Computed values

Calculations on ordered W₀.₅Mo₀.₅N (P3m1, no. 156) with GGA-PBEsol (remark: doubtful: it includes the strain energy of another functional's geometry) yield an E_form of -0.53 eV/atom.
With AM05, we obtain for W₂MoN₃ (P-6m2, no. 187) an average DOS within approximately ±0.2 eV of the Fermi level of 0.515 states/eV per atom.
With rev-vdW-DF2, we obtain for Pb₃Si₃C₄Ge₂ (P3m1, no. 156) a lattice parameter a of 3.411 Å, a unit cell dimension c of 21.19 Å, a mass density of 6.994 g cm⁻³, an average distance from each atom to its closest neighbor of 2.151 Å, a shortest bond length from Si to its first coordination sphere of 1.877 Å and a longest center-to-vertex distance in the Si coordination polyhedron of 2.460 Å.
With revPBE+D3(BJ), we obtain for Pb₄C₃Ge (P-4m2, no. 115) (+3% biaxial strain in the (001) plane, other dimensions held) (remark: doubtful) an average DOS within approximately ±0.2 eV of the Fermi level of 0.215 states/eV per atom and an E_strain of 16.20 meV per atom.
Calculations on alpha-HFeO₂ (-0.75% biaxial strain in the (001) plane) with GGA-PBE (remark: not the ground state) yield a volume per atom of 8.6 A^3/atom. Experimentally, unstrained HFeO2 (Pnma) has a volume of 8.63 Å³/atom (273 K, diffraction).
Calculations on iron disilicide (P6/mmm, no. 191) with GGA-PBEsol (remark: doubtful) yield an average DOS within approximately ±0.2 eV of the Fermi level of 0.972 states/eV per atom, an average Fermi velocity of 2.842 10⁵ m/s and a relative energy E_rel (reference: P4/mmm structure) of 758.7 meV per atom.
Calculations on AlBN₂ (Amm2, no. 38) (at 1 GPa) with rev-vdW-DF2 yield a longest center-to-vertex distance in the N coordination polyhedron of 1.560 Å and a relative volume variation of -2.656 %.
Calculations on TiSn3S6Se2 (Cm) (-2.4% biaxial strain in the (001) plane) with GGA-PBEsol yield an E_strain of 7.602 meV per atom and a mean in-plane normal stress in the tension-positive convention of -2.141 GPa.
Calculations on Rb4IrAuC4 (P-3m1) with MACE-MPA-0 (machine-learned potential) (remark: without LO-TO splitting) yield a highest optical phonon frequency at Γ of 1710 1/cm.
Calculations on zirconium silicate (I-4m2, no. 119) (on the lattice of ZrTiO4) with GGA-PBE (remark: without LO-TO splitting) yield a highest optical phonon frequency at Γ of 641 1/cm. Experiment gives unstrained ZrSiO4 (zircon, tetragonal, I41/amd) a highest zone-centre phonon of 1008 cm⁻¹ (Raman spectroscopy).
Calculations on magnesium oxide (F-43m, no. 216) with r²SCAN yield a computed electronic band gap of 4.33 eV. Experiment gives MgO (Fm-3m) a band gap of 7.77 eV (reflectance).
Calculations on HfTi₂V₃N₆ (C2/m, no. 12) (+2% uniaxial strain along [001]) with LDA yield an average DOS within approximately ±0.4 eV of the Fermi level of 0.567 states/eV per atom.
Calculations on LaCeNiO₄ (I4mm, no. 107) with GGA-PBE (remark: doubtful) yield a volume per atom of 13.2 A^3/atom.
Calculations on Al2Ni (P-3m1) with GGA-PBEsol (remark: without LO-TO splitting) yield a highest optical phonon frequency at Γ of 361 1/cm.
Calculations on wurtzite gallium phosphide (+1% uniaxial strain along [11-20], other dimensions held) with GW (G0W0 from PBE) yield a computed electronic band gap of 1.99 eV. In the lab, GaP (P63mc) shows a band gap of 2.19 eV (nanostructure, film, 10 K, photoluminescence excitation).
With GGA-PBEsol, we obtain for ordered NiGe₀.₅Si₀.₅ (P2₁/m, no. 11) (at 5 GPa) a longest center-to-vertex distance in the Si coordination polyhedron of 2.366 Å and a relative volume variation of -2.797 %.
With PET-OMAD-S (machine-learned potential), we obtain for ordered In₀.₅Sc₀.₅N (P3m1, no. 156) an E_form of -0.89 eV/atom.
With GGA-PBE, we obtain for PtSi (F-43m) a bulk modulus of 123 GPa.
Calculations on Mg3Sb2 (P-3m1) (+0.5% biaxial strain in the (11-20) plane) with r²SCAN yield a volume per atom of 26.3 A^3/atom. When unstrained Mg3Sb2 (P-3m1) is measured, the volume is 26.18 Å³/atom (diffraction).
With GGA-PBE, we obtain for Sc2InAlGaN5 (Cm) (+1.5% biaxial strain in the (001) plane) a lattice parameter a of 10.43 Å, a cell length b of 3.159 Å, a unit cell dimension c of 7.708 Å, a mass density of 5.517 g cm⁻³, an average distance from each atom to its closest neighbor of 2.119 Å and a shortest bond length from Ga to its first coordination sphere of 2.032 Å.
Calculations on iron phosphorus trisulfide (C2/m, no. 12) (+2.25% biaxial strain in the (001) plane, other dimensions held) with LDA yield a magnetization M of 0.80 μB per atom.
With GLLB-SC, we obtain for MgCdSSe (P3m1) (+3.6% uniaxial strain along [11-20]) a computed Eg (direct) of 3.067 eV.
With LDA, we obtain for ordered In₀.₅Al₀.₅N (P3m1, no. 156) (-0.75% biaxial strain in the (0001) plane) an E_strain of 1.551 meV per atom and a mean in-plane normal stress in the tension-positive convention of -2.522 GPa.
With GW (G0W0 from PBE), we obtain for ordered KCl₀.₅Br₀.₅ (P4/mmm, no. 123) (at 3 GPa) a computed Eg (direct) of 7.596 eV.
Calculations on a sheet of ScBiSb2Te6 (+1% biaxial strain in its plane) with HSE yield a computed Eg (direct) of 1.695 eV.
Calculations on a sheet of As2STe2 with HSE03 (remark: doubtful) yield an EA of 5.17 eV.
Calculations on NaLiV₂O₆ (C2/c, no. 15) (+1% biaxial strain in the (001) plane) with GGA-PBEsol yield a longest center-to-vertex distance in the V coordination polyhedron of 1.789 Å and an ε⊥ (normal to the (001) plane) of -0.429 %.
With GGA-PBE, we obtain for AuAg₂Ga₂ (Aea2, no. 41) (remark: doubtful) an average DOS within approximately ±0.2 eV of the Fermi level of 0.352 states/eV per atom.
Calculations on TbNi₉In₂ (P4/mbm, no. 127) with GGA-PBE yield a volume per atom of 13.6 A^3/atom.
With revPBE, we obtain for Ni₇Pd (Fm-3m, no. 225) an average DOS within approximately ±0.2 eV of the Fermi level of 1.562 states/eV per atom, a spin polarization near EF of -79.66 % and a largest local magnetic moment (spin contribution) of 0.740 Bohr magnetons.
Calculations on dinickel silicide (P6₃/mmc, no. 194) (on the lattice of Ni2Ge) with r²SCAN yield an average DOS within approximately ±0.2 eV of the Fermi level of 0.585 states/eV per atom and a largest local magnetic moment (spin contribution) of 0.000 Bohr magnetons.
With PET-OMat-S (machine-learned potential), we obtain for PdSnSb₂ (R3m, no. 160) an E_form of -0.06 eV/atom.